Calculated properties

According to LAK, AlAs₄B₂In [I4̄2m] has a heat of formation of 0.01 eV/atom.

At the MACE-MPA-0 (machine-learned potential) level, Hf3N4 [Pnma] shows a mean atomic volume of 12.1 A^3/atom. Experimentally, Hf3N4 (I-43d) has a volume of 10.75 Å³/atom (diffraction).

According to HSE06+D3(BJ), Se [R3̄m] (pressure: 2 GPa) has a mean atomic volume of 22.7 A^3/atom. Experiment gives Se (P21/c) at ambient pressure a volume of 29.25 Å³/atom (150 K, diffraction).

At the DFT-LDA level, C18H18Br2N2O2 [P-1] (at 2 GPa) (remark: doubtful) shows a m_e* of 2.61 m₀.

At the GGA-PBEsol level, La2CoCrO6 [R-3] shows a mean atomic volume of 11.1 A^3/atom.

According to GGA-PBEsol, FeNi [Pm3̄m] (with the lattice vectors of FePd) has a calculated E_g of 0.00 eV.

According to HSE06 hybrid DFT, Ag₅Sn₂ [P4/mmm] has an average DOS within approximately ±0.2 eV of the Fermi level of 0.239 states/eV per atom.

At the TM level, BaNi₃ [R3̄m] ((0001)-plane biaxial strain: +3%, cell clamped out of plane) shows an average DOS within approximately ±0.2 eV of the Fermi level of 1.024 states/eV per atom and a Fermi velocity averaged over the Fermi surface of 2.609 10⁵ m/s.

According to r2SCAN meta-GGA, CGe₃Si₂ [P3m1] (-1.5% uniaxial strain parallel to [0001]) has an average lateral strain of 0.241 %.

At the N12 level, La2Pd [R-3m] shows a mean atomic volume of 31.3 A^3/atom.

According to M05, C6H16I2N2Pd [C2/c] (at 4 GPa) has a calculated E_g of 3.51 eV.

At the PET-OMat-S (machine-learned potential) level, BeHg₃S₄ [I4̄2m] shows a mean atomic volume of 23.0 A^3/atom.